Simulation summary

| formula | symmetry | functional | remark | volume [Å³ per atom] | observed |
|---|---|---|---|---|---|
| ordered Hf1.5Ti0.5V3Mo2 | #8 | DFT-HSE06 | - | 16 | - |
| KRbAsOF5 | Imm2 | DFT-PBEsol | - | 17 | - |
| Ag1 Bi2 Cu3 O6 | #14 | SevenNet-0 (machine-learned potential) | - | 14 | - |
| tantalum | #229 | vdW-DF3-opt2 | - | 18 | volume = 18.06 Å³/atom (diffraction) |
| As2 Ca1 O8 Zr1 | #12 | DFT-PBEsol | - | 14 | - |
| Al2 Co1 Pd4 Pt2 | #8 | PET-OMat-S (machine-learned potential) | - | 15 | - |
| calcium carbide | #136 | DFT-HSE06 | - | 17 | CaC2 (P-1): volume = 16.32 Å³/atom (diffraction) |
| Ca2AgInSe4 | I-42m | DFT-HSE06 | - | 32 | - |
| Rb4InGa5 | Imm2 | DFT-HSE06 | - | 31 | - |
| titanium dioxide | #62 | MACE-MPA-0 (machine-learned potential) | doubtful | 17 | TiO2 (P42/mnm): volume = 10.41 Å³/atom (diffraction) |
| Li2MgZrSe2S2 | P2/m | PET-MAD-S 1.6 (machine-learned potential) | - | 19 | - |
| Zr4AuAs | P4/mcc | SevenNet-0 (machine-learned potential) | - | 21 | - |
| Ag6 Au1 Cu1 Sc4 | #107 | SevenNet-0 (machine-learned potential) | - | 19 | - |
| As1 Cr2 | #129 | DFT-PBEsol | doubtful | 13 | volume = 13.64 Å³/atom (diffraction) |
| Hf1 Pt2 Si2 | #139 | DFT-PBEsol | - | 16 | - |
| Al3 Ir1 Nb1 Ta1 | #186 | PET-OMat-S (machine-learned potential) | - | 16 | - |
| Zr2TaSe2S3Te | Cm | rVV10 | - | 24 | - |
| Fe1 N1 Ti3 | #63 | PET-OMat-S (machine-learned potential) | - | 13 | - |
| C2 Nb4 P1 Sn1 | #187 | DFT-r2SCAN | - | 15 | - |
| gallium vanadate | #12 | DFT-r2SCAN | - | 11 | - |
| C2 Cr2 Mo1 Nb1 | #99 | DFT-HSE06 | - | 11 | - |
| Al6 Ni5 Ru1 | #65 | DFT-PBEsol | - | 12 | - |
| CoAu3Cu2Sn6 | C2/m | DFT-PBEsol | - | 20 | - |
| Cu2 Ga1 Rh1 Sc4 | #166 | DFT-r2SCAN | - | 17 | - |